Computed values

With r²SCAN, we obtain for AgCs2Se4Ta (space group Fddd, #70) (uniaxial [010] strain of -1%) a volume of 36.1 Å³/atom. In the lab, Ag2HgI4 (I-4) shows a volume of 36.01 Å³/atom (diffraction). Calculations on Ag2HgI4 (space group I-42m, #121) with GFN1-xTB (tight binding) yield a volume of 38.2 Å³/atom. With HSE06, we obtain for As4BeGe2Hg (space group I-42m, #121) a volume of 22.3 Å³/atom. Calculations on Ga3TiV2 (space group Cmmm, #65) with LDA yield a volume of 13.7 Å³/atom. With vdW-DF2, we obtain for AlBBaO6Sn (space group R3, #146) a volume of 15.0 Å³/atom. With r2SCAN+SOC, we obtain for Al2Cd3La (space group P6/mmm, #191) a volume of 22.6 Å³/atom. With r²SCAN, we obtain for AsIrTe (space group Pmn21, #31) a volume of 20.7 Å³/atom. Calculations on AsGaInSb (space group P3m1, #156) with r²SCAN yield a volume of 28.7 Å³/atom. Calculations on AgAuCa6Ga4 (space group I4/mmm, #139) with HSEsol yield a volume of 24.0 Å³/atom. Calculations on SSe3Sr4 (space group P4/mmm, #123) with BLYP yield a volume of 32.0 Å³/atom. Calculations on Ag2BiBr2I4Tl (space group P1, #1) with MACE-MPA-0+D3(BJ) (machine-learned potential) yield a volume of 37.0 Å³/atom. With vdW-DF, we obtain for cubic perovskite FeO3Sr (space group Pm-3m, #221) a volume of 11.8 Å³/atom. With BEEF-vdW, we obtain for Bi2N (space group I41/amd, #141) a volume of 22.4 Å³/atom. Calculations on CuIrZr (space group Cmcm, #63) with HSE06 yield a volume of 16.4 Å³/atom. Experiment gives Ba2Ge (Pnma) a volume of 38.42 Å³/atom (diffraction). Calculations on Ba2Ge (space group Fm-3m, #225) with LDA yield a volume of 39.3 Å³/atom. Calculations on LuNaPo2 (space group R-3m, #166) with PBEsol yield a volume of 32.1 Å³/atom.